Calculated properties

WTiN (Cm, no. 8), -2.25% biaxial strain in the (001) plane by DFT-r2SCAN → unit-cell parameter a 5.006 Å, b lattice parameter 8.688 Å, unit-cell parameter c 4.877 Å, ρ_calc 11.54 g/cm³, mean NN distance 2.059 Å, distance from titanium to the closest atom in its first coordination shell 2.029 Å
SbPF10 (P-1, no. 2), on the lattice of BiPF10 by PBE+D3(BJ) → electron effective mass 1.28 m0
MnCo (Pm-3m), +1.5% biaxial strain in the (111) plane by MEAM (force field) → E_strained − E_unstrained 5.086 meV atom⁻¹, average in-plane normal stress (+ tensile, − compressive) 4.686 GPa
ordered Mg0.25Cd0.25Zn0.5O (P3m1, no. 156) by SevenNet-l3i5 (machine-learned potential) (remark: without LO-TO splitting) → ω_max(Γ) 560 1/cm
chalcopyrite BeGeP2, -3% uniaxial strain along [001] by DFT-PBEsol → unit-cell parameter a 5.219 Å, unit-cell parameter c 10.08 Å, ρ_calc 3.473 g/cm³, mean NN distance 2.194 Å, distance from germanium to the closest atom in its first coordination shell 2.324 Å, maximum distance from Ge to its first-shell neighbors 2.324 Å
zinc-blende SnC by DFT-r2SCAN → calculated smallest direct gap 0.976 eV
NbBiO4 (Cmmm, no. 65) by DFT-r2SCAN → hole effective mass (harmonic mean over directions) 0.375 m0
Cd3SSe2 (Cm, no. 8), -0.5% uniaxial strain along [001] by vdW-DF-C09 → hole effective mass (harmonic mean over directions) 0.255 m0
TaNbRu6 (P4/mmm), +0.75% uniaxial strain along [100] by DFT (LDA) → near-Fermi-level density of states (DOS, window half-width ≈ 0.2 eV) 1.165 states/eV per atom
GaInO3 (R32, no. 155), +4.5% shear strain between [0001] and [1-100] by DFT-PBE → E_strained − E_unstrained 4.320 meV atom⁻¹, shear stress 2.659 GPa
NbScSr2O6 (Amm2, no. 38), -1.5% biaxial strain in the (010) plane by WC (remark: doubtful) → hole effective mass (harmonic mean over directions) 1.422 m0
L12 ZnPt3 by DFT-PBEsol (remark: doubtful) → average electron speed at the Fermi level 4.011 10⁵ m/s
ordered In0.8Al0.2Sb0.8As0.2 (Imm2, no. 44) by rev-vdW-DF2 → E_f -0.11 eV atom⁻¹
Hf4Sn2SiGeO16 (Pmmm), -0.5% uniaxial strain along [010] by DFT-PBE → calculated smallest direct gap 1.929 eV
CaSiO3 (Pm-3m, no. 221), on the lattice of PbSiO3 by DFT-PBE → Hill shear modulus 100.2 GPa, E_Hill 237.5 GPa, stiffness matrix element C11 190.4 GPa, stiffness matrix element C12 93.76 GPa, stiffness matrix element C44 162.4 GPa
TiO2 (P3221, no. 154), -1.6% uniaxial strain along [1-100] by DFT-PBEsol → calculated smallest direct gap 3.477 eV [observed: unstrained TiO2 (anatase, I41/amd): smallest direct gap = 3.5 eV]
Co3Fe (Pmm2, no. 25), +1% biaxial strain in the (001) plane by TPSS → near-Fermi-level density of states (DOS, window half-width ≈ 0.2 eV) 1.093 states/eV per atom, average electron speed at the Fermi level 2.309 10⁵ m/s, spin polarization P close to the Fermi level -69.39 %, maximum atom-resolved spin moment 2.458 Bohr magnetons
m-Ni4B3, +3% biaxial strain in the (100) plane by DFT-PBE → V/N 8.9 Å^3/atom [observed: unstrained Ni4B3 (C2/c): volume = 8.52 Å³/atom (diffraction)]
CrB (Cmcm, no. 63), -2% uniaxial strain along [010] by PET-OMat-S (machine-learned potential) (remark: without LO-TO splitting) → ω_max(Γ) 817 1/cm
defect chalcopyrite Ga2MnS4 by PET-OMat-S (machine-learned potential) → V/N 22.3 Å^3/atom [observed: Ga2MnS4 (C2/c): volume = 20.77 Å³/atom (diffraction)]
Cd6Se5Te (R3, no. 146), +2% uniaxial strain along [0001] by MACE-MPA-0 (machine-learned potential) → E_strained − E_unstrained 2.047 meV atom⁻¹, axial stress under uniaxial loading (tensile positive) 1.061 GPa
GaBa2PO6 (Pmm2, no. 25) by DFT-PBE → electron effective mass 0.31 m0
Ag3CuNi2Sn2 (Pm), -2% biaxial strain in the (001) plane by DFT-PBEsol → V/N 15.3 Å^3/atom
Hf5SiN8 (I-4, no. 82) by PET-OMat-S (machine-learned potential) → E_f -1.45 eV atom⁻¹